Computed values

Within PET-OMat-S (machine-learned potential), Zr4Pt2NiPd [P1] (P1 order with 67% unlike pairs) is found to have a volume per atom of 19 A^3/atom.

Within HSE06, Hg7O3Cl2 [Pbcm] (-1% biaxial strain in the (001) plane) is found to have a volume per atom of 24 A^3/atom. Measurements on unstrained Hg7O3Cl2 (Pbcm) find a volume of 22.02 Å³/atom (diffraction).

Within rVV10, Rn [P6$_{3}$/mmc, no. 194] is found to have a volume per atom of 59 A^3/atom.

Fe$_{4}$ZnGaN$_{2}$ [P-6m2, no. 187] was studied in r2SCAN+rVV10, where its volume per atom equals 11 A^3/atom.

Within r2SCAN, Mn$_{2}$Au$_{3}$ [I4/mmm, no. 139] is found to have a volume per atom of 17 A^3/atom.

RhRu$_{7}$ [Fm-3m, no. 225] was studied in LDA, where its volume per atom equals 13 A^3/atom.

NiAuIn$_{3}$ [P2/m, no. 10] was studied in PBEsol, where its volume per atom equals 20 A^3/atom.

Within MACE-MPA-0 (machine-learned potential), HfTiAu$_{8}$Zn$_{6}$ [Cmmm, no. 65] is found to have a volume per atom of 17 A^3/atom.

CaAg2GeS3Se [P21] was studied in HSE06, where its volume per atom equals 24 A^3/atom.

1T-NiTe2 [P-3m1] was studied in r2SCAN+rVV10, where its volume per atom equals 23 A^3/atom. Experimentally, it has a volume of 22.94 Å³/atom (diffraction).

Within PBEsol, Ba4Hf3O10 [I4/mmm] is found to have a volume per atom of 15 A^3/atom.

Within MACE-MPA-0 (machine-learned potential), Fe$_{6}$Co$_{2}$PtNi [P4mm, no. 99] is found to have a volume per atom of 12 A^3/atom.

PtAuO$_{2}$ [P2/m, no. 10] (uniaxially strained by -1% along [001]) was studied in PBEsol, where its volume per atom equals 14 A^3/atom.

Within HSE06+D3, Xe [Fm-3m, no. 225] is found to have a volume per atom of 72 A^3/atom.

ScMn3Pt12 [P4/mmm] was studied in PBEsol, where its volume per atom equals 15 A^3/atom.

Ba$_{3}$Y$_{4}$O$_{9}$ [R3, no. 146] ((10-10)-plane biaxial strain: -1%) was studied in PET-OMAD-S (machine-learned potential) (remark: doubtful), where its volume per atom equals 16 A^3/atom.

Within r2SCAN, TiPdAu [I4mm, no. 107] is found to have a volume per atom of 16 A^3/atom.

Within OFR2, ScPt5Sb [P4/mmm] (+2.4% uniaxial strain along [100]) is found to have a volume per atom of 17 A^3/atom.

Within PET-MAD-S 1.6 (machine-learned potential), Pb$_{2}$CdS$_{2}$Se [Immm, no. 71] is found to have a volume per atom of 25 A^3/atom.

YSc$_{3}$Sb$_{3}$Te [Amm2, no. 38] was studied in PBEsol, where its volume per atom equals 26 A^3/atom.

Within WC, CaLaPt$_{2}$Ni$_{6}$B$_{2}$ [P6/mmm, no. 191] ((0001)-plane biaxial strain: -1%) is found to have a volume per atom of 13 A^3/atom.

La$_{4}$Zn$_{2}$Mg [R-3m, no. 166] was studied in PET-MAD-S 1.6 (machine-learned potential), where its volume per atom equals 29 A^3/atom.

Sc2Te3 [R-3c] was studied in r2SCAN, where its volume per atom equals 31 A^3/atom. In the lab, Sc2Te3 (Fddd) shows a volume of 29.41 Å³/atom (298 K, diffraction).

LiBeP [P6$_{3}$/mmc, no. 194] was studied in revTPSS, where its volume per atom equals 14 A^3/atom. In experiments on LiBeP (P4/nmm), the volume is 13.15 Å³/atom (diffraction).